Relaxed structures from a DFT study of interstitial Mg in Sb2S3 (Pnma)

They can include metastable forms and reference structures, such as a clean host or a free molecule. Learned potentials proposed many of the starting structures, and made any amorphous part.

A periodic cell (MgS72Sb48), relaxed in r2SCAN+rVV10:
121
Lattice="0 11.4668 -11.2231 0 -11.4668 -11.2231 -11.522 0 -11.2231" pbc="T T T"
S -11.456 -0.519 -29.808
Sb -9.547 -1.219 -28.047
Sb -11.461 -4.593 -27.264
S -11.518 1.448 -26.995
S -7.686 1.432 -27.017
S -7.615 -2.417 -26.299
Sb -9.61 2.556 -25.731
S -9.589 6.268 -25.592
S -9.615 -5.232 -25.542
S -9.611 0.539 -24.212
S -5.815 0.7 -24.176
Sb -9.652 -3.2 -23.966
Mg -6.038 -4.122 -23.939
Sb -4.865 -1.692 -23.557
S -11.51 -8.01 -23.485
S -7.705 3.479 -23.425
S -11.444 7.144 -22.753
S -7.671 7.173 -22.793
S -7.978 -4.342 -22.561
Sb -11.512 -10.275 -22.499
Sb -3.797 1.266 -22.473
Sb -7.75 1.224 -22.415
Sb -9.582 -6.91 -21.683
Sb -9.605 4.594 -21.712
Sb -5.764 4.609 -21.709
S -1.842 -1.474 -21.377
S -9.647 -1.412 -21.406
S -9.564 10.045 -21.427
S -5.734 -1.283 -21.22
S -9.594 -9.196 -20.685
S -9.656 2.322 -20.717
S -1.886 2.334 -20.739
S -5.773 2.35 -20.697
Sb -7.778 -2.563 -20.15
Sb -11.445 8.932 -20.123
Sb -7.673 8.937 -20.142
Sb -3.72 -2.545 -19.979
S -3.824 5.223 -19.951
S -7.668 -6.288 -19.906
S -3.865 -6.267 -19.916
S -7.708 5.224 -19.943
S -7.693 -0.507 -18.646
S -3.787 -0.47 -18.601
S -7.677 10.92 -18.588
Sb -7.742 -8.35 -18.461
Sb -7.701 3.15 -18.502
Sb -3.83 3.159 -18.492
Sb -0.008 3.21 -18.441
S -9.617 -3.416 -17.897
S -5.747 -3.415 -17.904
S -1.921 -3.395 -17.911
S -5.77 7.969 -17.855
S -9.599 8.005 -17.838
S -9.597 -7.204 -17.16
S -1.938 -7.188 -17.166
S -5.767 4.192 -17.247
S -9.612 4.266 -17.165
S -1.936 4.267 -17.154
S -5.77 -7.252 -17.145
Sb -5.777 -1.165 -16.885
Sb -9.626 -1.15 -16.895
Sb -1.868 -1.149 -16.854
Sb -5.768 10.207 -16.793
Sb -7.654 6.83 -16.16
Sb -7.708 -4.546 -16.119
Sb -3.835 -4.542 -16.112
Sb -3.836 6.805 -16.084
S -3.846 -10.028 -15.779
S -7.698 1.416 -15.823
S -3.835 1.422 -15.811
S -7.679 -2.275 -15.157
S -3.829 9.112 -15.16
S -11.514 -2.281 -15.137
S -3.848 -2.281 -15.133
S -0.015 -2.311 -15.112
Sb -5.765 -8.756 -14.811
Sb -5.771 2.515 -14.572
Sb -9.594 2.558 -14.571
Sb -1.935 2.563 -14.568
S -5.74 5.939 -14.56
Sb -1.91 -8.87 -14.51
S -5.77 -5.193 -14.378
S -1.945 -5.205 -14.344
S -1.911 6.255 -14.326
S -1.923 -10.896 -13.011
S -9.6 0.532 -13.026
S -5.775 0.498 -13.027
S -1.94 0.532 -13.024
Sb -9.593 -3.191 -12.808
Sb -5.769 -3.179 -12.832
Sb -1.956 -3.178 -12.828
Sb -1.903 8.271 -12.715
S -3.824 -7.924 -12.238
S -3.867 3.446 -12.237
S -7.684 3.452 -12.226
S -0.026 3.454 -12.245
S -3.869 -4.274 -11.562
S -0.081 -4.28 -11.545
S -3.785 7.217 -11.484
Sb -7.697 1.164 -11.287
Sb -3.865 1.165 -11.288
Sb -0.046 1.179 -11.273
Sb -1.914 -6.855 -10.502
Sb -1.93 4.57 -10.473
Sb -5.757 4.527 -10.437
S -5.774 -1.43 -10.188
S -1.958 -1.422 -10.189
S -5.764 2.273 -9.472
S -1.95 2.298 -9.489
Sb -3.853 -2.521 -8.915
Sb -0.053 -2.52 -8.899
S 0 -6.228 -8.697
S -0.027 5.224 -8.714
S -3.872 -0.535 -7.374
S -0.024 -0.485 -7.409
Sb -3.799 3.14 -7.237
Sb -0.008 3.198 -7.21
S -1.898 -3.424 -6.677
Sb -1.936 -1.183 -5.65
Sb -0.035 -4.548 -4.877
S -0.014 1.462 -4.556

A periodic cell (MgS36Sb24, charge +1, atomic moments summing to 0.5 μB), relaxed in r2SCAN+rVV10:
61
Lattice="0 0 -11.2231 0 -11.4668 0 -11.522 0 0" pbc="T T T"
Sb -7.733 -10.329 -11.211
Sb -0.024 -10.327 -11.207
Sb -9.594 -6.974 -10.517
Sb -5.781 -7.001 -10.333
Sb -1.887 -6.994 -10.333
S -9.61 -1.415 -10.237
S -5.762 -1.435 -10.174
S -1.952 -1.445 -10.189
S -9.609 -9.216 -9.489
S -5.744 -9.271 -9.433
S -1.949 -9.275 -9.449
Sb -11.474 -2.593 -9.009
Sb -7.743 -2.594 -9.015
Sb -3.85 -2.507 -8.857
S -7.661 -6.294 -8.712
S -0.018 -6.303 -8.716
S -3.833 -6.281 -8.646
S -11.478 -0.581 -7.417
S -7.725 -0.581 -7.414
S -3.835 -0.497 -7.373
Sb -11.516 -8.33 -7.115
Sb -7.643 -8.329 -7.133
Sb -3.82 -8.316 -7.122
S -9.585 -3.495 -6.553
S -5.766 -3.424 -6.644
S -1.895 -3.421 -6.647
S -9.58 -7.166 -5.929
S -5.744 -7.204 -5.884
S -1.889 -7.204 -5.881
Sb -9.592 -1.11 -5.684
Sb -5.772 -1.146 -5.632
Sb -1.896 -1.145 -5.636
Sb -3.823 -4.45 -5.056
Sb -11.416 -4.539 -4.926
Sb -7.754 -4.539 -4.934
S -11.512 -10.078 -4.587
S -7.734 -10.09 -4.593
S -3.86 -10.063 -4.556
S -7.642 -2.307 -3.861
S -0.015 -2.309 -3.858
S -3.833 -2.242 -3.948
Sb -9.615 -8.992 -3.308
Sb -5.766 -9.015 -3.235
Sb -1.958 -9.002 -3.233
S -9.582 -5.198 -3.13
S -5.725 -5.118 -3.109
S -1.917 -5.126 -3.108
Mg -3.826 -5.97 -1.892
S -5.789 -11.075 -1.767
S -1.918 -11.065 -1.769
S -9.614 -10.988 -1.759
Sb -9.571 -3.145 -1.626
Sb -1.836 -3.063 -1.591
Sb -5.779 -3.049 -1.607
S -3.857 -8.201 -1.21
S -7.677 -8.064 -0.983
S -0.013 -8.067 -0.987
S -11.482 -4.239 -0.336
S -7.649 -4.236 -0.34
S -3.804 -4.183 -0.28
Sb -3.87 -10.656 -0.014

A periodic cell (MgS36Sb24, charge +2), relaxed in r2SCAN+rVV10 with forces of up to 0.11 eV/Å left:
61
Lattice="0 0 -11.2231 0 -11.4668 0 -11.522 0 0" pbc="T T T"
Sb -7.7 -10.241 -11.105
Sb -0.116 -10.182 -11.063
Sb -9.798 -6.702 -10.522
Sb -5.772 -6.7 -10.422
Sb -2.019 -6.668 -10.385
S -5.827 -1.392 -10.291
S -2.036 -1.386 -10.314
S -9.655 -1.393 -10.242
S -5.81 -8.976 -9.478
S -1.922 -8.951 -9.379
S -9.802 -8.934 -9.376
Sb -0.088 -2.498 -9.057
Sb -7.739 -2.53 -9.032
Sb -3.909 -2.496 -9.038
S -0.136 -5.865 -8.886
S -7.738 -6.048 -8.754
S -3.894 -6.146 -8.655
Mg -0.188 -7.918 -7.673
Sb -7.547 -8.121 -7.458
S -0.127 -0.53 -7.471
S -7.693 -0.569 -7.439
S -3.901 -0.509 -7.449
Sb -3.849 -8.301 -7.105
S -9.669 -3.611 -6.838
S -5.795 -3.467 -6.679
S -1.963 -3.473 -6.703
S -9.772 -7.4 -6.053
Sb -9.742 -9.876 -5.976
S -1.902 -7.356 -5.952
S -5.803 -7.139 -5.949
Sb -1.989 -1.19 -5.752
Sb -9.637 -1.49 -5.703
Sb -5.799 -1.186 -5.722
Sb -7.653 -4.664 -4.953
Sb -3.855 -4.553 -5.002
Sb -0.076 -4.684 -4.921
S -3.951 -9.914 -4.504
S -7.913 -10.081 -4.3
S -11.506 -10.2 -4.226
S -7.76 -2.363 -4.018
S -0.016 -2.383 -3.984
S -3.891 -2.321 -3.951
Sb -2.014 -8.762 -3.403
S -9.63 -5.254 -3.179
S -5.813 -5.215 -3.188
S -1.957 -5.214 -3.184
Sb -5.759 -8.74 -3.123
Sb -9.647 -8.75 -2.755
S -5.868 -10.881 -1.751
S -1.976 -10.824 -1.766
Sb -9.623 -3.189 -1.735
Sb -5.812 -3.181 -1.667
Sb -1.966 -3.131 -1.733
S -9.668 -10.877 -1.517
S -3.973 -7.969 -1.177
S -7.765 -7.997 -0.982
S -0.075 -7.944 -0.962
S -0.035 -4.193 -0.457
S -7.708 -4.275 -0.386
S -3.875 -4.241 -0.423
Sb -3.873 -10.253 -0.167

A periodic cell (MgS36Sb24, charge +1, atomic moments summing to 0.5 μB), relaxed in r2SCAN+rVV10:
61
Lattice="0 0 -11.2231 0 -11.4668 0 -11.522 0 0" pbc="T T T"
Sb -7.688 -10.228 -11.164
Sb -0.046 -10.161 -11.149
Sb -9.625 -6.741 -10.543
Sb -1.913 -6.746 -10.534
Sb -5.719 -6.78 -10.437
S -2.029 -1.391 -10.269
S -9.665 -1.371 -10.229
S -5.833 -1.432 -10.192
S -5.795 -9.074 -9.542
S -9.633 -9.013 -9.511
S -1.786 -8.914 -9.321
Sb -0.082 -2.627 -9.244
S -11.5 -5.836 -8.989
Sb -7.755 -2.557 -8.968
Sb -3.905 -2.545 -8.969
S -3.889 -6.166 -8.721
S -7.696 -6.131 -8.737
Mg -0.377 -7.607 -7.515
S -0.146 -0.672 -7.405
S -7.752 -0.564 -7.414
S -3.89 -0.533 -7.422
Sb -7.661 -8.145 -7.247
Sb -3.888 -8.223 -7.132
S -9.652 -3.587 -6.679
S -5.819 -3.459 -6.672
S -1.985 -3.499 -6.619
Sb -10.491 -9.861 -6.525
S -9.72 -7.322 -6.024
S -2.081 -7.171 -5.855
S -5.806 -7.106 -5.892
Sb -5.81 -1.185 -5.711
Sb -2.027 -1.22 -5.661
Sb -9.613 -1.377 -5.65
Sb -7.7 -4.634 -4.887
Sb -3.876 -4.575 -4.914
Sb -0.066 -4.618 -4.887
S -3.903 -10.017 -4.572
S -7.718 -10.019 -4.469
S -0.029 -10.201 -4.325
S -7.728 -2.328 -3.945
S -3.934 -2.296 -3.911
S -0.043 -2.343 -3.91
Sb -5.799 -8.901 -3.279
Sb -2.067 -8.854 -3.301
Sb -9.51 -8.866 -3.053
S -9.639 -5.196 -3.116
S -5.826 -5.209 -3.105
S -1.979 -5.166 -3.119
S -1.955 -10.87 -1.757
S -9.647 -10.908 -1.659
S -5.743 -10.931 -1.724
Sb -9.59 -3.103 -1.712
Sb -2.022 -3.064 -1.72
Sb -5.81 -3.181 -1.62
S -7.71 -8.04 -1.117
S -3.84 -7.976 -1.05
S -0.038 -7.928 -1.012
S -3.872 -4.231 -0.368
S -0.049 -4.111 -0.444
S -7.735 -4.245 -0.348
Sb -3.888 -10.24 -0.069

A periodic cell (MgS72Sb48, charge +1, atomic moments summing to 0.5 μB), relaxed in r2SCAN+rVV10:
121
Lattice="0 11.4668 -11.2231 0 -11.4668 -11.2231 -11.522 0 -11.2231" pbc="T T T"
Sb -10.383 1.627 -28.866
Sb -9.533 -1.395 -27.989
S -7.586 1.446 -26.877
S -11.516 -2.367 -26.289
S -7.672 -2.343 -26.342
S -9.581 -5.244 -25.535
S -9.628 6.229 -25.547
Sb -9.412 2.577 -25.398
Sb -9.6 -3.174 -24.089
S -9.561 0.459 -24.147
S -5.638 0.509 -24.15
Sb -5.76 -3.212 -24.001
S -7.684 3.346 -23.517
S -11.503 3.392 -23.485
S -7.679 -4.277 -22.748
S -7.735 7.161 -22.747
Sb -3.834 1.171 -22.47
Sb -11.507 -10.179 -22.329
Sb -7.66 1.142 -22.342
Sb -9.637 -6.746 -21.696
Sb -9.599 4.547 -21.656
Sb -5.673 4.61 -21.571
S -5.736 -1.457 -21.386
S -1.93 -1.48 -21.421
S -9.582 -1.433 -21.406
S -9.64 10.02 -21.367
S -9.61 -9.022 -20.682
S -9.594 2.245 -20.734
S -5.811 2.304 -20.698
S -1.754 2.535 -20.453
S -11.458 -5.83 -20.12
Sb -7.687 -2.557 -20.146
Sb -3.839 -2.566 -20.122
Sb -7.694 8.884 -20.129
S -3.804 -6.259 -19.965
S -11.513 5.155 -19.953
S -7.636 -6.169 -19.932
S -7.73 5.192 -19.9
S -3.908 5.247 -19.846
Mg -0.363 3.813 -18.711
S -0.111 -0.7 -18.595
S -3.842 -0.557 -18.589
S -7.679 -0.533 -18.616
S -7.7 10.884 -18.589
Sb -7.59 -8.19 -18.481
Sb -7.715 3.161 -18.388
Sb -3.888 3.166 -18.298
S -9.637 -3.449 -17.901
S -5.782 -3.471 -17.835
S -1.959 -3.523 -17.782
S -9.61 7.885 -17.843
S -5.76 7.999 -17.848
S -9.668 -7.367 -17.213
S -1.901 -7.178 -17.162
S -5.687 -7.17 -17.141
S -9.644 4.26 -17.125
S -5.862 4.273 -17.094
S -2.076 4.239 -17.037
Sb -9.621 -1.189 -16.905
Sb -1.957 -1.227 -16.856
Sb -5.736 10.287 -16.906
Sb -5.788 -1.206 -16.847
Sb -7.694 -4.601 -16.074
Sb -3.874 -4.59 -16.091
Sb -7.658 6.819 -16.073
Sb -3.833 6.892 -16.107
Sb -0.032 -4.643 -16.046
S -3.782 -10.056 -15.8
S -3.91 1.431 -15.756
S -7.757 1.403 -15.739
S -0.015 1.238 -15.515
S -7.727 -2.327 -15.119
S -3.918 -2.34 -15.075
S -3.839 9.158 -15.099
Sb -5.666 -8.945 -14.5
Sb -1.923 -8.938 -14.509
Sb -9.637 2.541 -14.508
Sb -5.843 2.54 -14.479
Sb -2.032 2.595 -14.529
S -5.842 -5.254 -14.318
S -1.966 -5.229 -14.313
S -5.758 6.242 -14.312
S -1.909 6.249 -14.331
S -5.814 0.498 -12.978
S -1.956 0.522 -13.016
S -1.89 -10.905 -12.926
Sb -1.969 -3.155 -12.865
S -9.675 0.571 -12.906
Sb -9.608 -3.211 -12.824
Sb -5.813 -3.223 -12.817
Sb -1.951 8.287 -12.845
S -3.85 3.418 -12.282
S -7.666 3.451 -12.243
S -3.801 -7.994 -12.12
S -0.032 -7.921 -12.141
S -3.881 -4.282 -11.559
S -0.019 -4.195 -11.634
S -3.837 7.167 -11.549
S -0.019 7.181 -11.535
Sb -3.85 1.145 -11.281
Sb -0.03 1.139 -11.243
Sb -7.694 1.205 -11.225
Sb -1.874 -6.775 -10.457
Sb -1.921 4.543 -10.47
Sb -5.773 4.575 -10.509
S -5.802 -1.462 -10.18
S -1.969 -1.421 -10.214
S -5.75 2.329 -9.489
S -1.923 2.267 -9.52
Sb -0.021 8.788 -9.069
Sb -3.857 -2.558 -8.967
Sb -0.012 -2.501 -8.933
S -3.856 -0.538 -7.409
S -0.034 -0.486 -7.4
Sb -3.814 3.189 -7.215
Sb -0.01 3.143 -7.148
S -1.924 -3.464 -6.636
Sb -1.938 -1.194 -5.641
Sb -0.019 -4.579 -4.874
S -0.021 1.416 -4.543
S -0.012 -2.316 -3.896

A periodic cell (MgS36Sb24, charge +1, atomic moments summing to 0.5 μB), relaxed in r2SCAN+rVV10:
61
Lattice="0 0 -11.2231 0 -11.4668 0 -11.522 0 0" pbc="T T T"
Sb -1.878 -6.977 -10.784
Sb -9.447 -6.892 -10.673
Sb -5.828 -6.904 -10.644
S -9.467 -1.304 -10.225
S -1.966 -1.288 -10.243
S -5.788 -1.362 -10.147
S -1.901 -9.163 -9.638
S -9.602 -9.148 -9.613
S -5.694 -9.119 -9.531
Sb -0.2 -2.679 -9.138
Sb -7.703 -2.534 -8.99
Sb -3.799 -2.497 -9.049
S -11.457 -6.301 -8.837
S -7.67 -6.271 -8.835
S -3.799 -6.234 -8.822
Mg -1.833 -5.208 -7.803
S -0.088 -0.615 -7.389
S -3.832 -0.52 -7.375
Sb -11.453 -8.293 -7.264
Sb -7.64 -8.304 -7.299
Sb -3.842 -8.266 -7.319
S -7.694 -0.565 -7.324
S -9.651 -3.52 -6.536
S -5.726 -3.519 -6.498
S -2.002 -3.455 -6.208
S -1.844 -7.071 -6.064
S -9.535 -7.189 -6.011
S -5.737 -7.177 -6.037
Sb -1.937 -1.023 -5.713
Sb -9.658 -1.226 -5.65
Sb -5.832 -1.229 -5.605
Sb -7.732 -4.54 -4.845
S -7.691 -10.033 -4.675
S -3.84 -9.966 -4.667
S -0.015 -9.963 -4.645
Sb -11.488 -4.572 -4.593
Sb -3.937 -4.598 -4.619
S -7.708 -2.27 -3.872
S -11.51 -2.275 -3.71
S -3.919 -2.341 -3.638
Sb -9.585 -8.89 -3.454
Sb -5.771 -8.92 -3.442
Sb -1.934 -8.917 -3.309
S -9.56 -5.177 -2.946
S -5.857 -5.22 -2.945
S -1.911 -5.234 -2.896
S -9.57 -10.905 -1.861
S -5.772 -10.919 -1.868
S -1.929 -10.947 -1.857
Sb -5.78 -3.129 -1.565
Sb -1.951 -3.076 -1.634
Sb -9.548 -3.069 -1.486
S -11.51 -8.045 -1.142
S -7.637 -7.992 -1.051
S -3.833 -8.02 -1.127
S -7.695 -4.263 -0.193
S -11.501 -4.148 -0.227
S -3.84 -4.149 -0.25
Sb -7.755 -10.388 -0.094
Sb -3.884 -10.294 -0.107
Sb -0.018 -10.295 -0.072

A periodic cell (MgS36Sb24, charge +2), relaxed in HSE06:
61
Lattice="0 0 -11.2231 0 -11.4668 0 -11.522 0 0" pbc="T T T"
Sb -7.697 -10.227 -11.171
Sb -9.572 -6.919 -10.519
Sb -5.772 -6.921 -10.526
Sb -1.909 -6.807 -10.486
S -1.945 -1.544 -10.156
S -9.607 -1.503 -10.113
S -5.795 -1.508 -10.116
S -9.604 -9.157 -9.52
S -5.765 -9.16 -9.528
S -1.921 -9.059 -9.496
S -7.676 -6.257 -8.778
S -11.512 -6.218 -8.77
S -3.845 -6.22 -8.773
Sb -11.475 -2.61 -8.842
Sb -7.698 -2.58 -8.847
Sb -3.923 -2.61 -8.841
Mg -1.928 -11.213 -8.554
Sb -7.668 -8.226 -7.253
S -7.686 -0.575 -7.309
S -3.829 -0.596 -7.344
S -0.03 -0.596 -7.346
Sb -11.494 -8.162 -7.196
Sb -3.839 -8.158 -7.196
S -9.637 -3.405 -6.583
S -5.726 -3.406 -6.579
S -1.916 -3.469 -6.518
S -9.563 -7.138 -5.951
S -5.769 -7.138 -5.95
S -1.905 -7.117 -5.938
Sb -9.505 -1.202 -5.525
Sb -5.858 -1.199 -5.533
Sb -1.919 -1.3 -5.383
Sb -11.503 -4.584 -4.862
Sb -3.831 -4.584 -4.86
Sb -7.669 -4.602 -4.795
S -7.704 -10.034 -4.572
S -3.866 -9.988 -4.604
S -0.023 -9.983 -4.609
S -7.683 -2.265 -3.91
S -11.52 -2.338 -3.834
S -3.839 -2.341 -3.831
Sb -1.942 -8.912 -3.358
Sb -9.629 -8.934 -3.348
Sb -5.777 -8.933 -3.349
S -9.553 -5.152 -3.097
S -5.792 -5.154 -3.098
S -1.909 -5.232 -3.122
S -1.928 -10.93 -1.854
S -9.611 -10.924 -1.799
S -5.773 -10.923 -1.796
Sb -1.9 -3.246 -1.654
Sb -9.577 -3.216 -1.476
Sb -5.751 -3.214 -1.481
S -7.686 -8.028 -1.011
S -3.833 -8 -1.047
S -0.016 -8 -1.047
S -11.508 -4.294 -0.314
S -7.661 -4.316 -0.263
S -3.815 -4.285 -0.313
Sb -11.491 -10.276 -0.201
Sb -3.904 -10.274 -0.194

A periodic cell (MgS36Sb24, charge +1, net moment 1 μB), relaxed in HSE06:
61
Lattice="0 0 -11.2231 0 -11.4668 0 -11.522 0 0" pbc="T T T"
Sb -1.958 -6.989 -10.8
Sb -9.522 -6.904 -10.655
Sb -5.915 -6.905 -10.678
S -5.964 -1.316 -10.244
S -1.894 -1.293 -10.231
S -9.628 -1.358 -10.111
S -1.947 -9.149 -9.652
S -9.674 -9.089 -9.555
S -5.763 -9.137 -9.621
Sb -3.664 -2.64 -9.145
Sb -7.691 -2.508 -8.984
Sb -0.067 -2.481 -9.032
S -7.687 -6.292 -8.86
S -3.881 -6.322 -8.858
S -0.053 -6.243 -8.848
Mg -2.007 -5.195 -7.819
S -3.758 -0.653 -7.365
Sb -7.676 -8.285 -7.313
Sb -3.867 -8.263 -7.276
Sb -11.479 -8.23 -7.339
S -7.672 -0.588 -7.308
S -0.036 -0.568 -7.346
S -9.626 -3.512 -6.49
S -5.699 -3.516 -6.522
S -1.822 -3.469 -6.198
S -9.573 -7.198 -6.058
S -1.944 -7.063 -6.089
S -5.778 -7.197 -6.036
Sb -1.925 -1.059 -5.702
Sb -9.533 -1.244 -5.599
Sb -5.717 -1.245 -5.641
Sb -7.61 -4.524 -4.846
S -7.72 -10.023 -4.663
S -0.055 -9.948 -4.658
S -3.879 -9.968 -4.624
Sb -11.401 -4.589 -4.61
Sb -3.857 -4.562 -4.583
S -7.657 -2.278 -3.881
S -11.435 -2.349 -3.653
S -3.857 -2.293 -3.719
Sb -9.638 -8.944 -3.437
Sb -5.82 -8.915 -3.442
Sb -1.956 -8.941 -3.307
S -9.476 -5.2 -2.96
S -5.787 -5.159 -2.957
S -1.908 -5.219 -2.906
S -9.598 -10.896 -1.846
S -5.812 -10.871 -1.831
S -1.924 -10.927 -1.831
Sb -9.554 -3.147 -1.562
Sb -1.859 -3.097 -1.633
Sb -5.789 -3.1 -1.483
S -3.856 -8.056 -1.125
S -0.013 -8.034 -1.12
S -7.719 -8.001 -1.043
S -11.48 -4.144 -0.264
S -7.643 -4.265 -0.205
S -3.82 -4.127 -0.24
Sb -7.628 -10.362 -0.084
Sb -11.494 -10.28 -0.107
Sb -3.834 -10.28 -0.06

A periodic cell (MgS36Sb24), relaxed in HSE06 with forces of up to 0.10 eV/Å left:
61
Lattice="0 0 -11.2231 0 -11.4668 0 -11.522 0 0" pbc="T T T"
Sb -7.71 -10.214 -11.184
Sb -0.055 -10.154 -11.198
Sb -1.9 -6.771 -10.607
Sb -9.601 -6.781 -10.469
Sb -5.726 -6.822 -10.441
S -9.661 -1.4 -10.191
S -5.828 -1.442 -10.159
S -2.004 -1.398 -10.217
S -5.796 -9.104 -9.579
S -9.6 -9.062 -9.536
S -1.862 -8.933 -9.449
Sb -0.071 -2.608 -9.169
S -11.501 -5.92 -8.995
Sb -3.901 -2.531 -8.96
Sb -7.749 -2.557 -8.942
S -3.896 -6.203 -8.762
S -7.673 -6.214 -8.728
Mg -0.594 -7.68 -7.56
S -0.106 -0.705 -7.372
S -7.751 -0.584 -7.406
S -3.885 -0.569 -7.393
Sb -7.651 -8.18 -7.128
Sb -3.945 -8.172 -7.117
S -5.817 -3.451 -6.654
Sb -10.578 -9.688 -6.622
S -9.642 -3.535 -6.645
S -1.981 -3.491 -6.595
S -9.612 -7.296 -5.976
S -5.784 -7.074 -5.862
S -2.174 -7.112 -5.837
Sb -9.642 -1.276 -5.691
Sb -5.826 -1.208 -5.695
Sb -2.028 -1.235 -5.644
Sb -7.717 -4.581 -4.885
Sb -3.872 -4.562 -4.889
Sb -0.049 -4.574 -4.886
S -3.889 -10.032 -4.577
S -7.673 -9.992 -4.489
S -0.009 -10.173 -4.363
S -7.713 -2.321 -3.937
S -3.922 -2.299 -3.911
S -0.054 -2.344 -3.903
Sb -2.03 -8.899 -3.355
Sb -5.767 -8.929 -3.25
Sb -9.501 -8.907 -3.118
S -9.633 -5.162 -3.129
S -5.82 -5.186 -3.113
S -1.973 -5.145 -3.125
S -1.942 -10.851 -1.761
S -9.652 -10.902 -1.682
S -5.73 -10.92 -1.722
Sb -9.594 -3.121 -1.701
Sb -1.996 -3.088 -1.713
Sb -5.805 -3.194 -1.634
S -7.701 -8.065 -1.125
S -3.845 -7.985 -1.035
S -0.024 -7.935 -1.018
S -7.731 -4.223 -0.361
S -3.865 -4.206 -0.374
S -0.042 -4.106 -0.431
Sb -3.893 -10.225 -0.068

A periodic cell (MgS36Sb24, charge +2), relaxed in DD-RSH-CAM:
61
Lattice="0 0 -11.2231 0 -11.4668 0 -11.522 0 0" pbc="T T T"
Sb -7.697 -10.23 -11.173
Sb -9.572 -6.917 -10.52
Sb -5.772 -6.919 -10.527
Sb -1.909 -6.804 -10.49
S -1.946 -1.542 -10.158
S -9.608 -1.501 -10.116
S -5.795 -1.506 -10.119
S -9.604 -9.158 -9.519
S -5.764 -9.162 -9.527
S -1.921 -9.062 -9.495
S -7.676 -6.254 -8.777
S -11.512 -6.215 -8.769
S -3.845 -6.217 -8.772
Sb -11.478 -2.614 -8.844
Sb -7.699 -2.583 -8.848
Sb -3.922 -2.613 -8.842
Mg -1.928 -11.215 -8.555
Sb -7.667 -8.228 -7.253
S -7.687 -0.573 -7.311
S -3.829 -0.594 -7.345
S -0.031 -0.595 -7.348
Sb -11.493 -8.165 -7.195
Sb -3.838 -8.16 -7.195
S -9.636 -3.407 -6.584
S -5.727 -3.409 -6.58
S -1.915 -3.471 -6.517
S -9.562 -7.137 -5.947
S -5.769 -7.136 -5.946
S -1.904 -7.116 -5.933
Sb -9.506 -1.201 -5.523
Sb -5.858 -1.198 -5.531
Sb -1.919 -1.296 -5.386
Sb -11.502 -4.585 -4.862
Sb -3.832 -4.586 -4.86
Sb -7.669 -4.602 -4.797
S -7.705 -10.036 -4.577
S -3.868 -9.99 -4.608
S -0.023 -9.984 -4.614
S -7.683 -2.262 -3.907
S -11.519 -2.336 -3.832
S -3.839 -2.339 -3.829
Sb -5.778 -8.931 -3.35
Sb -1.943 -8.91 -3.359
Sb -9.63 -8.931 -3.35
S -9.552 -5.154 -3.094
S -5.792 -5.155 -3.096
S -1.908 -5.234 -3.121
S -1.928 -10.933 -1.856
S -9.611 -10.927 -1.801
S -5.774 -10.926 -1.798
Sb -1.899 -3.243 -1.656
Sb -9.576 -3.212 -1.473
Sb -5.75 -3.21 -1.478
S -7.686 -8.027 -1.012
S -3.833 -7.998 -1.048
S -0.016 -7.998 -1.049
S -11.508 -4.296 -0.311
S -7.66 -4.318 -0.259
S -3.812 -4.286 -0.309
Sb -11.492 -10.277 -0.198
Sb -3.903 -10.275 -0.191

A periodic cell (MgS36Sb24, charge +1, net moment 1 μB), relaxed in DD-RSH-CAM:
61
Lattice="0 0 -11.2231 0 -11.4668 0 -11.522 0 0" pbc="T T T"
Sb -1.957 -6.985 -10.797
Sb -9.522 -6.904 -10.657
Sb -5.914 -6.905 -10.68
S -5.947 -1.321 -10.239
S -1.901 -1.289 -10.231
S -9.626 -1.358 -10.112
S -1.947 -9.151 -9.651
S -9.672 -9.092 -9.555
S -5.764 -9.14 -9.619
Sb -3.673 -2.639 -9.144
Sb -7.691 -2.514 -8.984
Sb -0.073 -2.491 -9.034
S -7.687 -6.288 -8.86
S -3.88 -6.318 -8.857
S -0.051 -6.241 -8.847
Mg -2.005 -5.199 -7.818
S -3.761 -0.647 -7.366
Sb -7.675 -8.286 -7.312
Sb -3.865 -8.266 -7.274
Sb -11.479 -8.233 -7.338
S -7.67 -0.587 -7.311
S -0.037 -0.568 -7.349
S -9.626 -3.515 -6.492
S -5.697 -3.518 -6.521
S -1.825 -3.472 -6.197
S -9.572 -7.196 -6.054
S -1.942 -7.06 -6.087
S -5.777 -7.194 -6.032
Sb -1.924 -1.056 -5.7
Sb -9.535 -1.244 -5.6
Sb -5.718 -1.244 -5.639
Sb -7.611 -4.528 -4.847
S -7.721 -10.027 -4.668
S -0.058 -9.95 -4.663
S -3.879 -9.97 -4.629
Sb -11.402 -4.59 -4.612
Sb -3.855 -4.564 -4.586
S -7.657 -2.277 -3.882
S -11.436 -2.346 -3.653
S -3.857 -2.29 -3.717
Sb -9.638 -8.943 -3.44
Sb -5.821 -8.914 -3.444
Sb -1.957 -8.939 -3.306
S -9.476 -5.198 -2.958
S -5.786 -5.159 -2.956
S -1.906 -5.22 -2.903
S -9.598 -10.901 -1.848
S -5.812 -10.875 -1.833
S -1.925 -10.93 -1.831
Sb -9.552 -3.138 -1.562
Sb -1.859 -3.092 -1.632
Sb -5.789 -3.095 -1.487
S -3.857 -8.054 -1.128
S -0.012 -8.034 -1.123
S -7.718 -7.999 -1.048
S -11.48 -4.143 -0.261
S -7.642 -4.264 -0.201
S -3.82 -4.124 -0.236
Sb -7.631 -10.365 -0.083
Sb -11.495 -10.282 -0.106
Sb -3.835 -10.28 -0.06
